Ti4RuPd (P4/mmm, #123), -3% biaxial strain in the (001) plane, other dimensions held / PET-MAD-S 1.6 (machine-learned potential) (remark: without LO-TO splitting) / maximum zone-center phonon frequency (no LO-TO splitting) 338 1/cm
B19 WIr, -1.5% biaxial strain in the (010) plane / SevenNet-0 (machine-learned potential) (remark: without LO-TO splitting) / maximum zone-center phonon frequency (no LO-TO splitting) 165 1/cm
Pt9Al2Sn (P-3m1, #164) / HISS (remark: without LO-TO splitting) / maximum zone-center phonon frequency (no LO-TO splitting) 237 1/cm
SrMgAu2Zn2 (P-3m1, #164) / HSE06 hybrid DFT (remark: without LO-TO splitting) / maximum zone-center phonon frequency (no LO-TO splitting) 215 1/cm
Ni2InAuSn2 (P-4m2), on the lattice of Cu2InAuSn2 / HSE06 hybrid DFT (remark: without LO-TO splitting) / maximum zone-center phonon frequency (no LO-TO splitting) 175 1/cm
manganese niobate (C2/m, #12) / DFT (PBEsol) (remark: without LO-TO splitting) / maximum zone-center phonon frequency (no LO-TO splitting) 808 1/cm
PtAg3 (Pm-3m, #221) / WC (remark: without LO-TO splitting) / maximum zone-center phonon frequency (no LO-TO splitting) 190 1/cm
Mn2OsSi (Pmmm), -1.2% biaxial strain in the (100) plane / DFT (PBEsol) (remark: doubtful; without LO-TO splitting) / maximum zone-center phonon frequency (no LO-TO splitting) 384 1/cm
Zn2Sn2As3Sb (C2), -2.4% biaxial strain in the (001) plane, other dimensions held / r2SCAN meta-GGA (remark: without LO-TO splitting) / maximum zone-center phonon frequency (no LO-TO splitting) 250 1/cm
stannite-type CuMn2InSe4 (I-42m, #121), -2.25% biaxial strain in the (001) plane / B3LYP (remark: without LO-TO splitting) / maximum zone-center phonon frequency (no LO-TO splitting) 215 1/cm
CuSn2 (Fm-3m), on the lattice of IrSn2 / DFT (PBEsol) (remark: without LO-TO splitting) / maximum zone-center phonon frequency (no LO-TO splitting) 140 1/cm
nickel gallate (P-3m1, #164) / rVV10 (remark: without LO-TO splitting) / maximum zone-center phonon frequency (no LO-TO splitting) 671 1/cm
BiSbSTeSe (Cm, #8), +1% biaxial strain in the (100) plane / PET-OMat-S+D3(BJ) (machine-learned potential) (remark: without LO-TO splitting) / maximum zone-center phonon frequency (no LO-TO splitting) 229 1/cm
IrPtSn4 (P4/mmm, #123), -0.8% biaxial strain in the (001) plane / SG4 (remark: without LO-TO splitting) / maximum zone-center phonon frequency (no LO-TO splitting) 188 1/cm
WVGeSi3 (Amm2, #38) / PET-MAD-S 1.6 (machine-learned potential) (remark: without LO-TO splitting) / maximum zone-center phonon frequency (no LO-TO splitting) 420 1/cm
Hf2ZrCN2 (P3m1, #156), +3% uniaxial strain along [11-20] / r2SCAN meta-GGA (remark: without LO-TO splitting) / maximum zone-center phonon frequency (no LO-TO splitting) 608 1/cm
Y2AlInO6 (Cm, #8), -3% biaxial strain in the (100) plane, other dimensions held / r2SCAN meta-GGA (remark: without LO-TO splitting) / maximum zone-center phonon frequency (no LO-TO splitting) 804 1/cm
CrB-type YGe / DFT (PBEsol) (remark: without LO-TO splitting) / maximum zone-center phonon frequency (no LO-TO splitting) 212 1/cm
zinc-blende cadmium sulphide (F-43m, #216), +2.4% uniaxial strain along [111] / DFT-LDA (remark: without LO-TO splitting) / maximum zone-center phonon frequency (no LO-TO splitting) 243 1/cm; vs experiment: CdS (F-43m): highest zone-centre phonon = 246 cm⁻¹ (film, 4.1 nm, 100 K, in situ resonant Raman)
Ti3TaSn2 (P-3m1, #164) / HSE06 hybrid DFT (remark: without LO-TO splitting) / maximum zone-center phonon frequency (no LO-TO splitting) 279 1/cm
tilasite (CaMgAsO4F) / r2SCAN meta-GGA (remark: without LO-TO splitting) / maximum zone-center phonon frequency (no LO-TO splitting) 864 1/cm
Fr2Ag3I2Br3 (C2/m) / HSE06 hybrid DFT (remark: without LO-TO splitting) / maximum zone-center phonon frequency (no LO-TO splitting) 140 1/cm
TaNb2Pd3 (P4/mmm) / MACE-MPA-0 (machine-learned potential) (remark: without LO-TO splitting) / maximum zone-center phonon frequency (no LO-TO splitting) 195 1/cm
TlMnF6 (R-3, #148) / DFT (PBEsol) (remark: without LO-TO splitting) / maximum zone-center phonon frequency (no LO-TO splitting) 535 1/cm